{"compound": "TlScO2", "space_group": "R-3m", "method": "r2SCAN+rVV10", "mean atomic volume [Å³ per atom]": 14.4}
{"compound": "ordered Na0.5Li0.5BiO3", "space_group": "P2_1/c", "method": "HSE", "mean atomic volume [Å³ per atom]": 12.4}
{"compound": "ordered LaY2Ni2CuSi5Se0.25S0.75", "space_group": "Fmm2", "method": "r²SCAN", "mean atomic volume [Å³ per atom]": 17.2}
{"compound": "Hg2 S3 Zn1", "space_group": "Cmc2_1", "method": "r2SCAN+rVV10", "mean atomic volume [Å³ per atom]": 23.3}
{"compound": "O24 Ti9 W2", "space_group": "C2", "method": "r2SCAN+rVV10", "mean atomic volume [Å³ per atom]": 11.5}
{"compound": "K4Na14Ba9O18", "space_group": "P-3m1", "method": "r2SCAN+rVV10", "mean atomic volume [Å³ per atom]": 17.6}
{"compound": "Ga7RuSi8O28", "space_group": "P1", "method": "r²SCAN", "mean atomic volume [Å³ per atom]": 11.1}
{"compound": "CdAl2O4", "space_group": "R-3m", "method": "r²SCAN", "mean atomic volume [Å³ per atom]": 11.0}
{"compound": "Zn4O(SeO4)3", "space_group": "F-43c", "method": "HSE", "mean atomic volume [Å³ per atom]": 23.7}
{"compound": "Ge1 Hg1 Mg1 Te4", "space_group": "I-4", "method": "r2SCAN+rVV10", "mean atomic volume [Å³ per atom]": 32.7}
{"compound": "O11 Ta2 Te2", "space_group": "C2/c", "method": "r2SCANh", "mean atomic volume [Å³ per atom]": 11.7}
{"compound": "Nb2 P1 Se2", "space_group": "R3m", "method": "r²SCAN", "mean atomic volume [Å³ per atom]": 20.1}
{"compound": "Dy1 Na1 O2", "space_group": "C2/c", "method": "r2SCAN+rVV10", "mean atomic volume [Å³ per atom]": 13.4}
{"compound": "Pt3 Ti1", "space_group": "P6_3/mmc", "measured": "Pt3 Ti1 (P-3m1): volume = 14.61 Å³/atom (diffraction)", "method": "r²SCAN", "mean atomic volume [Å³ per atom]": 15.1}
{"compound": "graţianite (Bi2MnS4)", "method": "r2SCAN+rVV10", "mean atomic volume [Å³ per atom]": 23.3}
{"compound": "Br2 Cl4 Cs2 Pb1 Sn1", "space_group": "P2_1/m", "method": "r2SCAN+rVV10", "mean atomic volume [Å³ per atom]": 33.7}
{"compound": "Hf3Ge2SiO12", "space_group": "C2/c", "method": "r²SCAN", "mean atomic volume [Å³ per atom]": 10.1}
{"compound": "Na1 Nb1 Te2", "space_group": "P6_3/mmc", "method": "r2SCAN+rVV10", "mean atomic volume [Å³ per atom]": 25.1}
{"compound": "Co1 Cu1 N32 Ni14 Th16", "space_group": "I4/m", "method": "r²SCAN", "mean atomic volume [Å³ per atom]": 12.8}
{"compound": "Ca2 O1 Se1", "space_group": "Pmmm", "method": "r²SCAN", "mean atomic volume [Å³ per atom]": 20.5}
{"compound": "Ba1 Os2 S1 Sn1 Y1 Zr3", "space_group": "P4/nmm", "method": "r²SCAN", "mean atomic volume [Å³ per atom]": 24.2}
{"compound": "Cr3 Ga1 O6", "space_group": "R3", "method": "HSE", "mean atomic volume [Å³ per atom]": 9.6}
{"compound": "Ag1 Bi2 Te4", "space_group": "C2/m", "method": "r2SCAN+rVV10", "mean atomic volume [Å³ per atom]": 31.6}
{"compound": "Nd1 O9 Ta3", "space_group": "Pmc2_1", "system": "NM calculation", "measured": "Nd1 O9 Ta3 (P21/m): volume = 12.79 Å³/atom (diffraction)", "method": "r²SCAN", "mean atomic volume [Å³ per atom]": 13.8}
{"compound": "K1 P1 Zn1", "space_group": "P6_3/mmc", "measured": "volume = 24.48 Å³/atom (diffraction)", "method": "r²SCAN", "mean atomic volume [Å³ per atom]": 24.1}
{"compound": "Ge1 Li2 Te4 Zn1", "space_group": "I-42m", "method": "r2SCAN+rVV10", "mean atomic volume [Å³ per atom]": 28.9}
{"compound": "Cl1 Er3 O3 Se1", "space_group": "R-3m", "method": "r2SCAN+rVV10", "mean atomic volume [Å³ per atom]": 17.3}
{"compound": "Ge8 Na1 Nb2 Sb8 Ta6", "space_group": "P4/nmm", "method": "r2SCAN+rVV10", "mean atomic volume [Å³ per atom]": 19.4}
{"compound": "Ni29Ir2O32", "space_group": "Cm", "method": "r2SCAN+U", "mean atomic volume [Å³ per atom]": 9.4}
{"compound": "Cl1 N1 Zn2", "space_group": "Pna2_1", "method": "r2SCAN+rVV10", "mean atomic volume [Å³ per atom]": 16.4}
{"compound": "As1 Cu1 Rb2", "space_group": "Cmcm", "method": "r²SCAN", "mean atomic volume [Å³ per atom]": 31.1}
{"compound": "Ca15Ge7Si2O32", "space_group": "P1", "method": "r²SCAN", "mean atomic volume [Å³ per atom]": 14.3}